{"compound": "B2 LuAu", "space_group": "Pm-3m, No. 221", "method": "SevenNet-l3i5 (machine-learned potential)", "remark": "without LO-TO splitting", "top zone-centre optical mode [cm-1]": 69}
{"compound": "PdCo3Si4", "space_group": "R3, No. 146", "system": "(10-10)-plane biaxial strain: -1%", "method": "GFN1-xTB (tight binding)", "average volume per atom [Å³ per atom]": 12}
{"compound": "Al5Co2Pt3", "space_group": "C2/m, No. 12", "method": "PET-OMat-S (machine-learned potential)", "remark": "without LO-TO splitting", "top zone-centre optical mode [cm-1]": 340}
{"compound": "bcc elemental iron", "space_group": "Im-3m, No. 229", "system": "starting from a body-centered cubic lattice", "method": "MEAM (force field)", "elastic-constant Debye temperature TD [K]": 484.2, "measured": "Debye temperature = 467 K (α, bulk)"}
{"compound": "θ-aluminium oxide", "space_group": "C2/m, No. 12", "system": "(001)-plane biaxial strain: +2%", "method": "DFT (PBEsol)", "min. optical phonon freq. at Γ (imag. as negative) [cm-1]": 186.7}
{"compound": "In2ScN3", "space_group": "P3m1, No. 156", "method": "DFT (PBEsol)", "electron band mass [mₑ]": 0.13}
{"compound": "ReMnO3F2", "space_group": "Cmcm, No. 63", "method": "DFT (r2SCAN)", "maximum site-projected spin moment [μ_B]": 4.540}
{"compound": "TiZrBiKO6", "space_group": "Cm, No. 8", "method": "MACE-MPA-0 (machine-learned potential)", "polycrystalline shear modulus in the Voigt-Reuss-Hill approximation [GPa]": 28.61, "Young's modulus (Voigt–Reuss–Hill average) [GPa]": 74.32, "Hill-averaged Poisson ratio": 0.299, "aggregate compressional wave velocity VP [km s⁻¹]": 4.701, "vt (polycrystal) [km s⁻¹]": 2.518, "elastic-constant Debye temperature TD [K]": 320.8}
{"compound": "perovskite potassium magnesium trifluoride", "space_group": "Pm-3m, No. 221", "method": "DFT (PBE)", "electron band mass [mₑ]": 0.52}
{"compound": "Ta2O5", "space_group": "Pmmn", "system": "+2.25% biaxial strain in the (001) plane", "method": "DFT (PBEsol)", "remark": "doubtful", "mean NN distance [Å]": 1.958, "smallest first-neighbour distance of tantalum [Å]": 1.926, "lattice strain perpendicular to the (001) planes [%]": -0.459}
{"compound": "Pt2VSe4Te2", "space_group": "C2/m, No. 12", "method": "PBE+D3(BJ)", "formation energy from the elements [eV atom⁻¹]": -0.3}
{"compound": "Fe4RbBaAs4", "space_group": "Cmmm, No. 65", "system": "ISPIN = 1", "method": "DFT (PBE)", "N(EF) [states/eV per atom]": 0.864, "relative energy vs. the run started from ferromagnetic order [meV per Fe atom]": 4.49}
{"compound": "FeGeSi", "space_group": "Cmmm", "method": "DFT (PBEsol)", "formation energy from the elements [eV atom⁻¹]": -0.3}
{"compound": "Al2Mo", "space_group": "P4/mmm, No. 123", "system": "(001)-plane biaxial strain: +1.5%", "method": "DFT (r2SCAN)", "mean density of states in a window of roughly ±0.2 eV centred on EF [states/eV per atom]": 0.459, "average Fermi velocity [10⁵ m/s]": 4.299, "energy difference ΔE with respect to the unstrained lattice [meV atom⁻¹]": 5.380, "mean biaxial stress (tension positive) [GPa]": 2.995}
{"compound": "cubic trisilicon tetranitride", "method": "MACE-MPA-0+D3(BJ) (machine-learned potential)", "formation energy from the elements [eV atom⁻¹]": -1.2, "measured": "formation enthalpy = -776 kJ/mol (powder, oxide melt drop solution calorimetry)"}
{"compound": "beta-AlGaO3", "system": "uniaxial strain ε = -0.8% along [100]", "method": "DFT (PBEsol)", "average volume per atom [Å³ per atom]": 10}
{"compound": "Sn4Cu9Ag3", "space_group": "Pm, No. 6", "method": "SevenNet-l3i5 (machine-learned potential)", "polycrystalline shear modulus in the Voigt-Reuss-Hill approximation [GPa]": 17.07, "Young's modulus (Voigt–Reuss–Hill average) [GPa]": 48.41, "Hill-averaged Poisson ratio": 0.418, "aggregate compressional wave velocity VP [km s⁻¹]": 3.661, "vt (polycrystal) [km s⁻¹]": 1.374, "elastic-constant Debye temperature TD [K]": 185.3}
{"compound": "cubic perovskite barium titanium oxide", "system": "Pmmm prior to relaxation", "method": "rigid-ion Morse (force field)", "average volume per atom [Å³ per atom]": 13, "measured": "volume = 12.89 Å³/atom (diffraction)"}
{"compound": "Si2CGe", "space_group": "P-4m2, No. 115", "system": "(001)-plane biaxial strain: +2%", "method": "PET-OMAD-S (machine-learned potential)", "average volume per atom [Å³ per atom]": 15}
{"compound": "ordered Sc0.8In0.2N", "space_group": "Immm, No. 71", "method": "DFT (LDA)", "electron band mass [mₑ]": 0.29}
{"compound": "TiNbSr2O6", "space_group": "P4/mmm, No. 123", "system": "(110)-plane biaxial strain: +1.5%", "method": "DFT (PBEsol)", "average volume per atom [Å³ per atom]": 13}
{"compound": "Zr2HfBa3O9", "space_group": "Cmmm, No. 65", "system": "+2.4% shear, axes [100] and [001]", "method": "SevenNet-0 (machine-learned potential)", "energy difference ΔE with respect to the unstrained lattice [meV atom⁻¹]": 2.292, "shear component of the stress tensor [GPa]": 2.013}
{"compound": "MnKAsO4", "space_group": "Pna21, No. 33", "method": "PBE+U", "magnetic moment per atom [Bohr magnetons per atom]": 0.0}
{"compound": "LiNbO3", "space_group": "C2/m", "system": "-0.5% biaxial strain in the (001) plane", "method": "DFT (PBEsol)", "computed lowest direct bandgap [eV]": 3.657, "measured": "unstrained LiNbO3 (R3c): smallest direct gap = 4.0 eV (single crystal, 298 K, direct transition)"}